optB88-vdW gives monoclinic W3NbSe6Te2 (Pm) an atomic volume of 23.3 Å³/atom. MACE-MPA-0 (machine-learned potential) predicts that orthorhombic V2TiZrO8 (Imm2) has an atomic volume of 11.2 Å³/atom. GGA-PBE predicts that CrB-type SrSi (under biaxial strain of +2.4% in the (100) plane) has an atomic volume of 28.6 Å³/atom. Measurements on unstrained SrSi (Cmcm) find a volume of 27.64 Å³/atom (diffraction). GGA-PBE gives cubic Ti4C3N (Pm-3m) an atomic volume of 10.0 Å³/atom. GFN1-xTB (tight binding) gives monoclinic AlGa3O6 (Cm) (under biaxial strain of -1.5% in the (010) plane) an atomic volume of 10.9 Å³/atom. rigid-ion Morse (force field) predicts that orthorhombic Zn2MgO3 (Imm2) (under biaxial strain of +3% in the (001) plane) has an atomic volume of 11.9 Å³/atom. rev-vdW-DF2 predicts that tetragonal SnCdS2 (P4mm) (pressure: 2 GPa) has an atomic volume of 22.4 Å³/atom. optB86b-vdW gives rock-salt ZrC (Fm-3m) an atomic volume of 12.9 Å³/atom. Experimentally, it has a volume of 12.98 Å³/atom (298 K, diffraction). GGA-PBE gives tetragonal SnRuSr2O6 (P4/mbm) (remark: doubtful) an atomic volume of 13.2 Å³/atom. GGA-PBEsol gives monoclinic Ni2Pd2SiGe3 (Pm) (under biaxial strain of +2% in the (001) plane) an atomic volume of 14.4 Å³/atom. GGA-PBE gives orthorhombic RbNa3F4 (Cmmm) (Imma site ordering, fraction of unlike pairs = 42%) an atomic volume of 15.7 Å³/atom. LDA predicts that CuSn3O4 (P4mm) (at 3 GPa) has an atomic volume of 14.7 Å³/atom. vdW-DF-C09 predicts that Ag2CuSn (P3m1) has an atomic volume of 17.6 Å³/atom. PET-OMAD-S+D3(BJ) (machine-learned potential) gives rhombohedral GaAlN2 (R-3m) an atomic volume of 8.7 Å³/atom. PET-OMat-S (machine-learned potential) gives In2AuSb3 (Cm) (Cm order) an atomic volume of 34.2 Å³/atom. PET-OMat-S (machine-learned potential) gives cubic NiCo3 (Pm-3m) an atomic volume of 10.8 Å³/atom. PET-OMAD-S (machine-learned potential) predicts that trigonal BiLiS2 (P3m1) (pressure: 6 GPa) (remark: doubtful) has an atomic volume of 23.2 Å³/atom. GFN1-xTB (tight binding) predicts that alpha-Ti (P63/mmc) has an atomic volume of 18.3 Å³/atom. As measured, it has a volume of 17.64 Å³/atom (diffraction). MACE-MPA-0 (machine-learned potential) gives Cs2ZnSeSO6 (R-3m) (R-3m order with 100% unlike pairs) an atomic volume of 18.2 Å³/atom. GGA-PBEsol gives Hg2Cd2S3Se (P3m1) (-1.5% biaxial strain in the (11-20) plane) an atomic volume of 25.7 Å³/atom. rigid-ion Morse (force field) predicts that tetragonal SnTiBa2O6 (P4/mmm) (under biaxial strain of -1.5% in the (001) plane) has an atomic volume of 13.2 Å³/atom. GGA-PBEsol predicts that tetragonal CdSbAlS4 (I-4) (pressure: 1.5 GPa) has an atomic volume of 23.4 Å³/atom. PET-OMat-S (machine-learned potential) predicts that monoclinic Sb2RuFeO6 (C2/m) has an atomic volume of 13.3 Å³/atom. rigid-ion Morse (force field) gives tetragonal Zr2GeSiO8 (P-4m2) an atomic volume of 25.5 Å³/atom. MACE-MPA-0 (machine-learned potential) gives hexagonal WSiC2 (P63mc) an atomic volume of 11.5 Å³/atom. GGA-PBE predicts that PbZnS2 (R-3m) has an atomic volume of 21.4 Å³/atom. GGA-PBE predicts that hexagonal Co2NiSiGe (P-6m2) (under biaxial strain of +1.5% in the (0001) plane) has an atomic volume of 12.7 Å³/atom. GGA-PBE gives Sn3GeSi2N8 (Pm) an atomic volume of 14.0 Å³/atom. PET-OMat-S (machine-learned potential) gives tetragonal Cu3Fe (P4/mmm) (under biaxial strain of +2.4% in the (001) plane) an atomic volume of 12.1 Å³/atom. r²SCAN predicts that orthorhombic NiRu5Ge3Si3 (Imm2) has an atomic volume of 12.9 Å³/atom. GGA-PBEsol gives triclinic SiO2 (P1) an atomic volume of 17.3 Å³/atom. As measured, it has a volume of 14.74 Å³/atom (diffraction). GGA-PBEsol predicts that monoclinic SiGe5P8 (Pm) has an atomic volume of 22.2 Å³/atom.